First-principles data

HfNiGe in F-43m / LAK / calculated smallest direct gap 1.732 eV
lanthanum copper oxyselenide in P4/nmm / r2SCAN / calculated smallest direct gap 1.873 eV; vs experimental value: band gap = 2.8 eV (direct)
MgHg₄S₅ (magnesium mercury sulfide) in I4̄m2 / revPBE / calculated smallest direct gap 0.214 eV
Rb₃Cl₂Br in P6̄m2, uniaxially strained by -2.4% along [0001] / HSE06@PBE / calculated smallest direct gap 5.451 eV
Ba₂ZrTiO₆ (barium zirconium titanium oxide) in Pmm2 / HSE06 / calculated smallest direct gap 4.274 eV
wurtzite GaSb in P63mc, at 2 GPa / HSE06 / calculated smallest direct gap 0.841 eV; vs experimental value: GaSb (P63mc): band gap = 0.84 eV (nanostructure, monochromated valence EELS onset)
Mo₂SeTe₃, sheet, uniaxial ε = +0.5% along the shortest lattice translation / HSE06 / calculated smallest direct gap 1.627 eV
CdTeMoO₆ in P4̄2₁m, (001) biaxial strain, ε = +1% / LDA / calculated smallest direct gap 3.028 eV; vs experimental value: unstrained CdTeMoO6 (tetragonal, P-421m): band gap = 3.59 eV
HfSnS₄ (hafnium tin sulfide), sheet / HSE06 / calculated smallest direct gap 1.870 eV
tin disulfide in Fd3̄m, uniaxially strained by +1.6% along [111] / PBE0@PBE / calculated smallest direct gap 2.793 eV; vs experimental value: unstrained SnS2 (P-3m1): smallest direct gap = 2.88 eV (optical measurement)
hafnium germanate in Pmn2₁, (001) biaxial strain, ε = +1.6% / HSE06@PBE / calculated smallest direct gap 5.763 eV
4H-zinc sulfide in P6₃mc, (0001) biaxial strain, ε = -2.25% / PBE / calculated smallest direct gap 2.073 eV; vs experimental value: unstrained ZnS (4H, P63mc): band gap = 3.85 eV
Ga₃PAs₂ in P6₃mc / LAK / calculated smallest direct gap 1.544 eV
TiPBr in P3m1, under biaxial strain of -1.5% in the (0001) plane, other dimensions fixed / HSE06 / calculated smallest direct gap 1.954 eV
β-platinum(II) iodide, [100]–[010] shear strain: +4.5% / rev-vdW-DF2 / calculated smallest direct gap 0.874 eV
W₂Mo₂SSe₇ in Cm, under biaxial strain of +1.5% in the (100) plane, other dimensions fixed / PBE+D3(BJ) / calculated smallest direct gap 1.316 eV